DFT results

CdZn2Te3 (space group Cmc21); HSE06; calculated maximum bandgap in the neighbourhood of the Fermi energy: 1.977 eV; calculated highest occupied to lowest unoccupied eigenvalue gap: 1.977 eV
Cs2AgCuBr6 (space group I4/mmm); r2SCAN0; calculated maximum bandgap in the neighbourhood of the Fermi energy: 2.995 eV
YSeF (space group P21/m), I substituting for Se (site 4 of 4), 1 in 16; HSE06; calculated maximum bandgap in the neighbourhood of the Fermi energy: 2.965 eV; calculated highest occupied to lowest unoccupied eigenvalue gap: 0.000 eV
Cs12Pt6CP11 (space group P1); HSE06; calculated maximum bandgap in the neighbourhood of the Fermi energy: 0.864 eV; calculated highest occupied to lowest unoccupied eigenvalue gap: 0.864 eV; largest on-site spin moment: 0.229 μ_B
SnGa2O4 (space group Ama2); r2SCAN; calculated maximum bandgap in the neighbourhood of the Fermi energy: 3.489 eV; calculated highest occupied to lowest unoccupied eigenvalue gap: 3.489 eV
Cd4Sn5GeO16 (space group P-1); HSE06; calculated maximum bandgap in the neighbourhood of the Fermi energy: 2.641 eV; calculated highest occupied to lowest unoccupied eigenvalue gap: 2.641 eV
Na4UO5 (space group I4/m); r2SCAN; calculated maximum bandgap in the neighbourhood of the Fermi energy: 2.401 eV; calculated highest occupied to lowest unoccupied eigenvalue gap: 2.401 eV
zinc-blende cadmium telluride, Fe_{Cd}, substitution level 1/16; CAM-B3LYP (remark: doubtful); calculated maximum bandgap in the neighbourhood of the Fermi energy: 3.990 eV; vs expt.: undoped CdTe (F-43m): band gap 1.45 eV (298 K)
CsHf2Br9 (space group P2/c), Cl_{Br} (site 1 of 5), 2.78% Cl doping; r2SCAN0; calculated maximum bandgap in the neighbourhood of the Fermi energy: 5.254 eV; calculated highest occupied to lowest unoccupied eigenvalue gap: 5.254 eV
KCdCl3 (space group Imma), Zn substituting for Cd, 1 in 6; HSE06; calculated maximum bandgap in the neighbourhood of the Fermi energy: 4.083 eV; calculated highest occupied to lowest unoccupied eigenvalue gap: 4.083 eV
Ba2CePtO6 (space group Fm-3m), neutral O vacancy, 40-atom cell; HSE06; calculated maximum bandgap in the neighbourhood of the Fermi energy: 2.800 eV; calculated highest occupied to lowest unoccupied eigenvalue gap: 2.800 eV
Sc2C3N6 (space group R-3c), Pb substituting for Sc, 1 in 8; r2SCAN; calculated maximum bandgap in the neighbourhood of the Fermi energy: 2.408 eV; calculated highest occupied to lowest unoccupied eigenvalue gap: 0.193 eV
Mg3Ga2GeO8 (space group Cm), neutral Mg-on-Ga antisite (site 2 of 2), 28-atom cell; r2SCAN (remark: doubtful); calculated maximum bandgap in the neighbourhood of the Fermi energy: 2.433 eV
lithium fluorosulfonate (LiSO3F) (space group C2/m), Na_{Li}, substitution level 1/8; rVV10; calculated maximum bandgap in the neighbourhood of the Fermi energy: 5.487 eV; calculated highest occupied to lowest unoccupied eigenvalue gap: 5.487 eV
cubic zirconium(IV) nitride; HSE06; calculated maximum bandgap in the neighbourhood of the Fermi energy: 1.557 eV; calculated highest occupied to lowest unoccupied eigenvalue gap: 1.557 eV; vs expt.: band gap 1.6 eV (cubic (c-Zr3N4))
Y2Sc2In3N7 (space group C2/m); PBEsol; calculated maximum bandgap in the neighbourhood of the Fermi energy: 0.503 eV; calculated highest occupied to lowest unoccupied eigenvalue gap: 0.503 eV
sillimanite (Al2SiO5) (space group Pnma), Bi substituting for Al (4-fold site), 1 in 16; HSE06; calculated maximum bandgap in the neighbourhood of the Fermi energy: 5.002 eV; calculated highest occupied to lowest unoccupied eigenvalue gap: 5.002 eV; vs expt.: undoped Al2SiO5 (Pnma): band gap 9.1 eV (single crystal, XPS valence edge plus core-level electron energy loss onset)
strontium gallate (SrGa2O4) (space group I-42d), Vac_{O}^0, 28-atom host supercell; HSE06; calculated maximum bandgap in the neighbourhood of the Fermi energy: 3.282 eV; calculated highest occupied to lowest unoccupied eigenvalue gap: 3.282 eV; vs expt.: undoped SrGa2O4 (phase not stated): optical gap 4.7 eV (optical absorption)
Pb3Sn2S3Se2 (space group Cm), Sb_{Se} (next to 6 Pb), substitution level 1/6; r2SCAN (remark: doubtful: the cells may differ in a second way, such as a distortion that only some of them made, so their differences needn't come from the stated change); calculated maximum bandgap in the neighbourhood of the Fermi energy: 0.291 eV; calculated highest occupied to lowest unoccupied eigenvalue gap: 0.000 eV
CuGaW2O8 (space group C2/c), neutral Cu vacancy, 48-atom cell; HSE06; calculated maximum bandgap in the neighbourhood of the Fermi energy: 1.272 eV; calculated highest occupied to lowest unoccupied eigenvalue gap: 0.346 eV; total spin moment per cell: 1 μ_B; largest on-site spin moment: 0.751 μ_B
Cs2NaInH6 (space group Fm-3m), Sr substituting for Cs, 1 in 8; PBE0; calculated maximum bandgap in the neighbourhood of the Fermi energy: 1.737 eV; largest on-site spin moment: 0.076 μ_B
Na2CdGeSe4 (space group I-4); HSE06; calculated maximum bandgap in the neighbourhood of the Fermi energy: 2.563 eV; calculated highest occupied to lowest unoccupied eigenvalue gap: 2.563 eV
SrGa4O7 (space group C2/c); HSE06; calculated maximum bandgap in the neighbourhood of the Fermi energy: 4.368 eV; calculated highest occupied to lowest unoccupied eigenvalue gap: 4.368 eV
Y3ScO6 (space group R-3), La substituting for Y, 1 in 12; B3LYP; calculated maximum bandgap in the neighbourhood of the Fermi energy: 6.397 eV; calculated highest occupied to lowest unoccupied eigenvalue gap: 6.397 eV
K2PbSn2Se4 (space group C2/m), Sb_{Sn}, substitution level 1/12; r2SCAN; calculated maximum bandgap in the neighbourhood of the Fermi energy: 0.594 eV; calculated highest occupied to lowest unoccupied eigenvalue gap: 0.000 eV
Ra2PbTeO6 (space group Fm-3m), Bi_{Pb}, substitution level 1/4; HSE06; calculated maximum bandgap in the neighbourhood of the Fermi energy: 1.942 eV; calculated highest occupied to lowest unoccupied eigenvalue gap: 0.000 eV
KNaCdSnS4 (space group I-4), Au_{Cd}, substitution level 1/4; LDA (remark: doubtful); calculated maximum bandgap in the neighbourhood of the Fermi energy: 0.793 eV
SnGe5S3Te3 (space group P1), Se substituting for Te (site 3 of 3), 1 in 12; r2SCAN; calculated maximum bandgap in the neighbourhood of the Fermi energy: 0.407 eV; calculated highest occupied to lowest unoccupied eigenvalue gap: 0.407 eV
scheelite-type scandium vanadate, Va_{V}^0, 24-atom host supercell; HSE06; calculated maximum bandgap in the neighbourhood of the Fermi energy: 2.240 eV; calculated highest occupied to lowest unoccupied eigenvalue gap: 0.000 eV; total spin moment per cell: 5 μ_B; largest on-site spin moment: 1.058 μ_B; vs expt.: undoped ScVO4 (I41/amd): optical gap 3.49 eV (77 K, lowest band of the luminescence excitation spectrum)
Rb2PtH6 (space group Fm-3m), Cs_{Rb}, substitution level 1/16; PBEsol; calculated maximum bandgap in the neighbourhood of the Fermi energy: 3.854 eV; calculated highest occupied to lowest unoccupied eigenvalue gap: 3.854 eV
ScIn6AlN8 (space group C2/m), Vac_{In}^0 (site 1 of 3), 32-atom host supercell; PBEsol; calculated maximum bandgap in the neighbourhood of the Fermi energy: 0.662 eV; calculated highest occupied to lowest unoccupied eigenvalue gap: 0.000 eV
CaVO2 (space group C2/m), Nb_{V}, substitution level 1/8; r2SCAN; calculated maximum bandgap in the neighbourhood of the Fermi energy: 0.485 eV; calculated highest occupied to lowest unoccupied eigenvalue gap: 0.485 eV